Calculated properties

tetragonal Rh₄In₃Ga (P4/mmm, No. 123) / r²SCAN / volume 16 Å³ per atom
cubic Au₂S (Pn-3m, No. 224) / r²SCAN / volume 25 Å³ per atom [experiment: volume 21.09 Å³/atom (diffraction)]
PdPt4Au2 (Cmmm) / r²SCAN / volume 16 Å³ per atom
orthorhombic Bi₂VO₅ (Ama2, No. 40) / r2SCAN+U / volume 14 Å³ per atom